BaCdO$_{2}$ (#62); PBEsol; volume: 16.6 Å³ per atom [measured: volume 16.86 Å³/atom (diffraction)]
KNaSmTaO$_{5}$ (#129); PET-OMat-S+D3(BJ) (machine-learned potential); volume: 14.9 Å³ per atom
ordered Y$_{3}$Ag$_{2}$Al$_{0.5}$Ga$_{0.5}$ (#12); PET-OMAD-S (machine-learned potential); volume: 22.9 Å³ per atom
BeAg2SiTe2Se2 (C2); LDA; volume: 23.6 Å³ per atom
AuSn$_{2}$Sb (#166); PET-OMat-S (machine-learned potential); volume: 26.5 Å³ per atom
scheelite-type cesium pertechnetate (#88); MACE-MPA-0 (machine-learned potential); volume: 23.1 Å³ per atom
ThNCl (P4/nmm); r2SCAN; volume: 19.5 Å³ per atom
Te$_{2}$O$_{3}$F$_{2}$ (#2); rVV10; volume: 14.6 Å³ per atom
YGa$_{3}$Cu$_{4}$O$_{8}$ (#12); r2SCAN; volume: 12.1 Å³ per atom
LaPtAlSi$_{2}$ (#107); r²SCAN+SOC; volume: 19.0 Å³ per atom
HfBC (P-6m2); PBEsol; volume: 9.2 Å³ per atom
CuAlF$_{6}$ (#148); SevenNet-l3i5 (machine-learned potential); volume: 11.5 Å³ per atom